First-principles data

tetragonal UNiGa$_{5}$ (space group P4/mmm); r2SCAN; average volume per atom: 17.3 Å^3/atom [experimental value: volume = 17.32 Å³/atom (diffraction)]
tetragonal Ir$_{2}$AgZn$_{2}$B$_{2}$ (space group I4/mmm); r2SCAN; average volume per atom: 12.4 Å^3/atom
tetragonal CeIr$_{2}$Zn$_{2}$ (space group I4/mmm); r2SCAN; average volume per atom: 18.4 Å^3/atom
BeSnI4 (space group Cm); HSE06+D3; average volume per atom: 36.1 Å^3/atom
trigonal LiTlP$_{2}$S$_{6}$ (space group P312); optB86b-vdW; average volume per atom: 21.5 Å^3/atom
tetragonal Bi1 F4 K1 (space group I41/amd); r2SCAN; average volume per atom: 16.3 Å^3/atom
orthorhombic HfReSi$_{2}$ (space group Pbam); r2SCAN; average volume per atom: 15.4 Å^3/atom
GdPdP (space group P63/mmc); r2SCAN; average volume per atom: 19.2 Å^3/atom